Q: What does GGA-PBEsol give for tetragonal CFeGaLa₂ in P4/mmm, tetragonal?
A: The heat of formation is -0.27 eV/atom.

Task: estimate the PET-MAD-S 1.6 (machine-learned potential) result for rhombohedral CdPb₃SnTe₅ in R-3m, rhombohedral (R3m-ordered, unlike-pair fraction 14%).
Answer: cell volume per atom 33.2 A^3/atom

Task: estimate the GGA-PBEsol result for lonsdaleite (carbon).
Answer: cell volume per atom 5.6 A^3/atom
Experimentally, C (P63/mmc) has a volume of 5.56 Å³/atom (diffraction).

Q: What does MACE-MPA-0 (machine-learned potential) give for tetragonal Fe₂MnNi₄Pt in P4/mmm, tetragonal?
A: The heat of formation is -0.08 eV/atom.

Task: estimate the GGA-PBEsol result for rhombohedral FeHf₂Mn₃ in R-3m, rhombohedral.
Answer: ρ 11.84 g/cc, average nearest-neighbor distance 2.555 Å, lattice parameter a 4.817 Å, lattice constant c 12.10 Å and ⟨d⟩ from the Fe site to its 6 NNs 2.449 Å

Task: estimate the GGA-PBEsol result for monoclinic O₂Sc₆TiZr in Cm, monoclinic (keeping the Sc₆HfZrO₂ lattice).
Answer: calculated energy band gap 0.00 eV

Q: What does r2SCAN+D3(BJ) give for HgB2C8N8 in P-3m1?
A: The electron effective mass is 1.31 m_0.

Task: estimate the GGA-PBEsol result for trigonal Al₂Mo₄Nb₃ in P-3m1, trigonal (-4.5% [1-100] uniaxial strain).
Answer: cell volume per atom 15.8 A^3/atom

Task: estimate the EAM (force field) result for Ag2PtCu4Al3 in P3m1 (remark: without LO-TO splitting).
Answer: maximum zone-center phonon frequency (no LO-TO splitting) 297 cm-1

Q: What does r2SCAN+rVV10 give for rhombohedral Bi₂Ge₃Te₆ in R3m, rhombohedral (+1.5% [11-20] uniaxial strain)?
A: The near-Fermi-level density of states (DOS, window half-width ≈ 0.4 eV) is 0.221 states/eV per atom, the strain energy E_s is 0.978 meV per atom and the uniaxial stress σ (positive in tension) is 0.719 GPa.

Q: What does LDA give for ZnLuAlSe4 in I-4 (at 1 GPa)?
A: The cell volume per atom is 22.0 A^3/atom.

Q: What does GGA-PBEsol give for B2 YbZn in Pm-3m?
A: The cell volume per atom is 21.4 A^3/atom.
Experimentally, YbZn (Pm-3m) has a volume of 23.90 Å³/atom (diffraction).

Q: What does GGA-PBEsol give for Ta2ZnC in R-3m?
A: The softest optical mode frequency at q = 0 (negative if unstable) is 117.1 cm-1.

Task: estimate the B3LYP result for monoclinic AlIn₄P₂Sb₃ in C2, monoclinic (under +5.4% shear between [001] and [010]).
Answer: calculated E_g (direct) 1.082 eV

Q: What does MACE-MPA-0 (machine-learned potential) give for monoclinic C₄Cr₂TaZr in P2/m, monoclinic (remark: not the ground state)?
A: The heat of formation is -0.28 eV/atom.

Task: estimate the HSE result for orthorhombic O₆PdPt₂Sr in Cmmm, orthorhombic.
Answer: calculated E_g (direct) 1.596 eV

Task: estimate the HSE result for orthorhombic Ag₂F₂SeSr₂Te in Cmm2, orthorhombic.
Answer: ρ 6.090 g/cc, average nearest-neighbor distance 2.649 Å, lattice parameter a 6.046 Å, cell length b 18.06 Å and lattice constant c 9.520 Å

Task: estimate the r²SCAN result for monoclinic O₃Pd₅S₅ in Cm, monoclinic.
Answer: cell volume per atom 16.5 A^3/atom

Q: What does OFR2 give for cubic MnNi₇ in Fm-3m, cubic (pressure: 16 GPa)?
A: The net magnetization is 0.97 μ_B/atom.

Q: What does GW (G0W0@HSE06) give for CsYHgSe3 in Cmcm (+1.5% uniaxial strain along [010], other dimensions held)?
A: The calculated energy band gap is 2.77 eV.
In experiments on unstrained CsYHgSe3 (orthorhombic, Cmcm), the band gap is 2.54 eV (single crystal, (001) face, measured on (001) crystal face).

Task: estimate the GGA-PBEsol result for tetragonal MoN₃VZr in I4mm, tetragonal (keeping the ZrTiMoN₃ lattice).
Answer: calculated energy band gap 0.00 eV

Task: estimate the rVV10 result for trigonal HfS₂Se₂V in P-3m1, trigonal.
Answer: ρ 5.676 g/cc, average nearest-neighbor distance 2.551 Å, lattice parameter a 3.573 Å, lattice constant c 11.95 Å and ⟨d⟩ from the V site to its 6 NNs 2.553 Å

Q: What does WC give for Cs2TaOCl5 in I4mm (remark: doubtful: it includes the strain energy of another functional's geometry)?
A: The heat of formation is -1.95 eV/atom.

Q: What does GGA-PBEsol give for orthorhombic Al₂LaO₆Y in Imm2, orthorhombic (remark: without LO-TO splitting)?
A: The maximum zone-center phonon frequency (no LO-TO splitting) is 750 cm-1.